formula, symmetry, system, method, remark, result, lab value
CaIInO6, P312, -, LDA, -, electron effective mass 0.45 mₑ, -
Au2ScSn, P4/mmm, -, PBEsol, -, Debye temperature derived from elastic moduli 212.0 K, -
GaKSe4Zn2, I-4, -, TASK, -, calculated energy band gap 1.72 eV, -
BiI2O2Sc, P4mm, -, SevenNet-l3i5+D3(BJ) (machine-learned potential), -, lowest ω_opt(Γ) (< 0 if imaginary) 24.45 cm⁻¹, -
Al2Co3V, P4/mmm, -, HISS, doubtful, average volume per atom 12.2 A^3/atom, -
ordered YInSe2.5S0.5, Cm, -4.5% uniaxial strain parallel to [001], r²SCAN+D3(BJ), -, calculated energy band gap 0.78 eV, -
ordered Hf0.2Zr0.8, I4/m, -, PET-OMat-S (machine-learned potential), -, lowest ω_opt(Γ) (< 0 if imaginary) 88.35 cm⁻¹, -
PtPd3, P-6m2, -, WC, -, calculated energy band gap 0.00 eV, -
CoNi3, R-3m, -, PBEsol, -, magnetic moment 0.90 μ_B/atom, "CoNi3 (alloy, Fm-3m): saturation moment per atom 0.9625 μB (magnetic induction)"
BaO6PdTe2, C2/c, -, PBEsol, -, compression modulus 41 GPa, -
alpha-La2O9W2, -, -, HSE06, -, calculated min. direct gap 4.481 eV, -
GaIn2NSb2, P3m1, -1.5% isotropic strain within the (11-20) plane, r²SCAN+SOC, -, density of states N(E) averaged over approximately E_F ± 0.2 eV 0.151 states/eV per atom; strain-induced change in total energy 3.788 meV/atom; mean in-plane normal stress in the tension-positive convention -1.631 GPa, -
HfScZn4, P4/mmm, -, AM05, -, average volume per atom 16.3 A^3/atom, -
As3Cl2ISr6, C2/m, -, TM, -, average volume per atom 32.2 A^3/atom, -
Mg5Ti3, Pmmm, lattice fixed to that of Ti3In5, r2SCAN, without LO-TO splitting, ω_max(Γ) 299 cm⁻¹, -
PtRh4Ti5, P4/mmm, -, PET-OMat-S (machine-learned potential), -, ΔH_f -0.74 eV per atom, -
ordered Ba1.5Sr0.5MgP2, Cm, -, HSE06, -, calculated energy band gap 1.66 eV, -
B6Lu, Pm-3m, -, HSE06, -, density of states N(E) averaged over approximately E_F ± 0.2 eV 0.101 states/eV per atom, -
GaAlSSe2, Cc, -3% biaxial strain in the (001) plane, HSE06, -, calculated energy band gap 3.26 eV, -
CuRhTi4, Cmmm, -, r²SCAN+SOC, -, average volume per atom 15.2 A^3/atom, -
C3CrTaTi, Imm2, -, PBEsol+DMFT, -, calculated energy band gap 0.00 eV, -
Al3As4In3Sb2, P3m1, -1% isotropic strain within the (11-20) plane, HSE06, -, strain perpendicular to the (11-20) plane 0.660 %, -
Mn5SbAs4, Immm, -, r2SCAN, -, magnetic moment 2.00 μ_B/atom, -
YAuOS, R-3m, -, LDA, -, density of states N(E) averaged over approximately E_F ± 0.2 eV 0.204 states/eV per atom, -